DFT results

Sr$_3$Ag$_2$Mg$_2$P$_4$ [P$\bar{3}$m1], -2% equibiaxial strain in (10$\bar{1}$0) | DFT (LDA) | calculated band gap 0.17 eV
Ba$_3$CdTa$_2$O$_9$ (barium cadmium tantalate) [P$\bar{3}$m1] | r²SCANh | calculated band gap 4.97 eV
Sr2MgTeO6 [C2/m] | DFT-r2SCAN | calculated band gap 3.48 eV
LiAlSi2O6 [C222] | sX-LDA | calculated band gap 6.45 eV
Li2LuO6Cl [R-3], at 8 GPa | DFT-r2SCAN | calculated band gap 2.46 eV
Sr$_2$NBr (strontium nitride bromide) [R3m] | GW (G₀W₀@r²SCAN) | calculated band gap 2.87 eV
NaLiBe2As2 [P-3m1] | DFT-HSE06 | calculated band gap 2.07 eV
Al2GaInP3As [Cm] | DFT-HSE06 | calculated band gap 2.12 eV
Co$_2$B (dicobalt boride) [I4/mcm] | DFT-HSE06 | calculated band gap 0.00 eV [observed: band gap 0 eV (a metal, no gap)]
RbKF$_2$ [R$\bar{3}$m] | DFT-HSE06 | calculated band gap 7.82 eV
Bi$_2$O$_2$S (bismuth oxysulfide) [P$\bar{3}$m1], +2% equibiaxial strain in (0001) | DFT-HSE06 | calculated band gap 2.32 eV
Sc$_2$InN$_3$ [Immm], +3% [100] uniaxial strain | DFT-HSE06 | calculated band gap 2.25 eV
RbAgSe [P4/nmm] | DFT (LDA) | calculated band gap 0.29 eV
InAl$_2$P$_3$ [P3m1], -0.5% equibiaxial strain in (0001) | revM06 | calculated band gap 3.22 eV
Ru$_2$IrNi$_2$Al$_5$ [P4mm], +3% [100] uniaxial strain | DFT-r2SCAN | calculated band gap 0.00 eV
ZrSn2O6 [P-31m] | mBJ | calculated band gap 4.78 eV
LaPt$_2$Au [P4/mmm] | DFT-PBEsol | calculated band gap 0.00 eV
Ge4SSeTe2 [R3m], at 3 GPa | DFT-HSE06 | calculated band gap 0.52 eV
InGaO$_3$ [Pcca], fixed BiGaO$_3$ cell | N12-SX | calculated band gap 2.56 eV [observed: unstrained InGaO3 (β-Ga2O3 type, C2/m): band gap 3.3 eV (approximate)]
NiLi [Pm$\bar{3}$m] | DFT-HSE06 | calculated band gap 0.00 eV
AlB2-type hafnium diboride [P6/mmm], +1.5% [11$\bar{2}$0] uniaxial strain | MN12-SX | calculated band gap 0.00 eV [observed: unstrained HfB2 (P6/mmm): band gap 0 eV (a metal, no gap)]
SrCaBi$_4$O$_8$ [Cm], -1.2% equibiaxial strain in (100) | HISS | calculated band gap 4.27 eV
Sn$_2$NiF$_6$ [P$\bar{3}$] | DFT-HSE06 | calculated band gap 4.59 eV
TiAs (titanium arsenide) [P6$_3$/mmc], +3% [11$\bar{2}$0] uniaxial strain | DFT-r2SCAN | calculated band gap 0.00 eV
RuCoNiAl$_3$ [P4mm], -2% equibiaxial strain in (110) | DFT-HSE06 | calculated band gap 0.00 eV
orthorhombic lanthanum lutetium oxide | DFT-HSE06 | calculated band gap 6.31 eV [observed: optical gap 5.6 eV (at an unstated temperature, on a single crystal)]
Hf$_3$CO$_2$ [Immm], (001) in-plane biaxial strain of +2%, no out-of-plane cell relaxation | HISS+SOC | calculated band gap 0.00 eV
MoBr6 [R-3], at 2 GPa | DFT-HSE06 | calculated band gap 0.57 eV
Na$_2$SiSeO$_6$ [R3], +0.75% equibiaxial strain in (11$\bar{2}$0) | GW (G₀W₀@r²SCAN) | calculated band gap 5.93 eV
Ba2Cu3AgO4 [C2/m], -2% uniaxial strain along [010] | DFT-HSE06 | calculated band gap 2.93 eV
Bi$_2$ScAlO$_6$ [R3], +0.75% equibiaxial strain in (0001) | DFT-r2SCAN | calculated band gap 3.47 eV
Ti3Cu2 [I4/mmm], at 8 GPa | DFT-HSE06 | calculated band gap 0.00 eV